First-principles data

zavaritskite (bismuth oxyfluoride) by DFT-HSE06 → calculated energy band gap 4.55 eV; vs observed: optical gap = 3.67 eV (from a Tauc plot for an indirect gap, at an unstated temperature, by diffuse reflectance, on a powder)
rutile palladium dioxide by DFT-HSE06 → calculated energy band gap 0.49 eV
orthorhombic Bi<sub>2</sub>CuI<sub>3</sub>O<sub>2</sub> [C222<sub>1</sub>] by r2SCAN+rVV10 → volume per atom 24.7 Å³/atom
SmMn₂SiC [Cmcm, No. 63] by DFT-PBE → ρ 7.03 g cm⁻³, formation energy with respect to competing phases -56 meV/atom, density of states at the Fermi level 0.59 per eV per atom